compound; space group; case; theory; result; lab value
KFeF3; P4/mmm; at 1.5 GPa; rSCAN; "density of electronic states g(E) within roughly 0.4 eV on either side of the Fermi level 0.674 states/eV per atom; maximum local spin moment 3.692 Bohr magnetons"; KFeF3 (Pm-3m) at ambient pressure: ordered moment 4.42 μB (for Fe)
Hf2WVO8; Cmmm, no. 65; -; optB88-vdW; "density of electronic states g(E) within roughly 0.4 eV on either side of the Fermi level 0.479 states/eV per atom; spin polarization ratio near the Fermi energy 51.53 %; maximum local spin moment 2.232 Bohr magnetons"; -